DFT results

Within GGA-PBEsol, Pd3P (Pnma) is found to have a N(E) within ~0.4 eV of E_F of 0.376 states/eV per atom.

Cu2 Ga1 In1 O4 (#164) was studied in GGA-PBEsol, where its mean atomic volume equals 12.2 Å3/atom.

A (010)-oriented surface of β-Ag2Te (d_slab = 6.6 Å) was studied in GGA-PBEsol, where its valence band maximum below the vacuum level equals 4.84 eV.

Within WC, neutral Ni_{Sn} in Au1 Cu1 Ni4 Sn2 (#166) (32-atom supercell, referenced to the pure elements) (remark: doubtful: it includes the strain energy of another functional's geometry) is found to have an E_form of 1.33 eV.

Within GGA-PBEsol, a (110)-oriented surface of Co4 Fe5 Ni1 (#123) (d_slab = 7.9 Å) is found to have a γ_surf of 2.52 J/m².

Within GGA-PBE, the (100) surface of TiVO4 (Pmn21) (4.4 Å film) is found to have a mean nearest-neighbour distance of 1.766 Å, a film thickness t from the outermost nuclear positions of 5.179 Å and a shortest interatomic distance of 1.603 Å.

Within optB88-vdW, Ag1 Ga1 Se1 Te1 (#8) is found to have a theoretical band-gap energy of 0.00 eV.

Experimentally, Ag1 Cl1 (Fm-3m) has an ionisation energy of 6 eV (photoemission threshold). A (10-10)-oriented surface of Ag1 Cl1 (#186) (d_slab = 14.5 Å) was studied in GGA-PBEsol, where its valence band maximum below the vacuum level equals 6.38 eV.

Ge1 O7 Si1 Y2 (#8) was studied in MACE-MPA-0+D3(BJ) (machine-learned potential), where its mean atomic volume equals 13.7 Å3/atom.

Sn_{In} (next to 1 As and 3 Sb) in Al1 As1 Ga1 In2 Sb3 (#1) (1/8 substitution) was studied in GGA-PBEsol (remark: doubtful), where its substitution energy E_sub equals 0.58 eV.

Al2 Ru3 Si1 W3 (#174) was studied in GGA-PBEsol, where its N(E) within ~0.4 eV of E_F equals 0.753 states/eV per atom.

Pb8 S1 Se3 Te4 (#12) was studied in GGA-PBEsol, where its unit cell dimension a equals 15.29 Å, its lattice constant b equals 8.833 Å, its c equals 7.651 Å and its interaxial angle β in the conventional cell equals 109.5 °.

A (10-10) surface slab of C1 Nb2 (~11 Å thick, outermost Nb replaced by Ta) was studied in GGA-PBEsol, where its theoretical band-gap energy equals 0.00 eV.

Within RPBE, a (010) surface slab of ordered Hf0.5Ti0.5Si (~10 Å thick, indexed on the ordered crystal's axes, outermost Hf replaced by Zr) is found to have an electron work function of 3.31 eV.

Within r2SCAN+rVV10, a (001)-oriented surface of Cd1 Hf2 (#139) (d_slab = 6.9 Å) is found to have a theoretical band-gap energy of 0.00 eV.

Within PBE0, Sn_{Mo} (site 1 of 2) in Mo1 S1 Se1 (#2) (1/8 substitution) is found to have a theoretical HOMO-LUMO gap of 0.993 eV.

A (110)-oriented surface of ordered Sc0.6Al0.4N (#139) (d_slab = 4.3 Å) was studied in GGA-PBEsol, where its EA equals 2.38 eV.

Neutral Vac_{Cu} in Al1 Cu2 In1 O4 (#58) (32-atom simulation cell) was studied in GGA-PBE (remark: doubtful), where its total spin magnetic moment of the cell equals 0.421 Bohr magnetons and its largest local spin magnetic moment μ_spin equals 0.140 Bohr magnetons.

In experiments on TaPd3 (I4/mmm), the formation enthalpy is -144.4 kJ/mol (direct synthesis calorimetry at 1473 K). Within GGA-PBE, D022 TaPd3 (#139) is found to have a formation enthalpy of -0.48 eV/atom.

S_{P} (next to 1 Ga and 3 In) in Al1 Ga1 In1 P3 (#156) (1/12 substitution) was studied in GGA-PBE, where its theoretical widest gap in the density of states around E_F equals 1.120 eV and its theoretical HOMO-LUMO gap equals 0.000 eV.

Within rev-vdW-DF2, Nb1 S1 Se3 W1 (#156) (remark: doubtful) is found to have a N(E) within ~0.4 eV of E_F of 0.418 states/eV per atom.

Within GGA-PBE, a (110)-oriented surface of ordered Sn0.5Ge0.5 (#216) (8.8-Å-thick slab passivated with hydrogen) is found to have a nucleus-to-nucleus film thickness excluding hydrogen atoms of 6.486 Å and a minimum interatomic distance excluding H atoms of 2.658 Å.

Within HSE06@PBE, an ultrathin sheet of Ga5 In1 Se6 (#8) (layer count 2) is found to have a theoretical band-gap energy of 2.18 eV.

An ultrathin sheet of β-InSe (#194) (1L nanosheet) was studied in r2SCANh+D4, where its valence band maximum below the vacuum level equals 6.63 eV.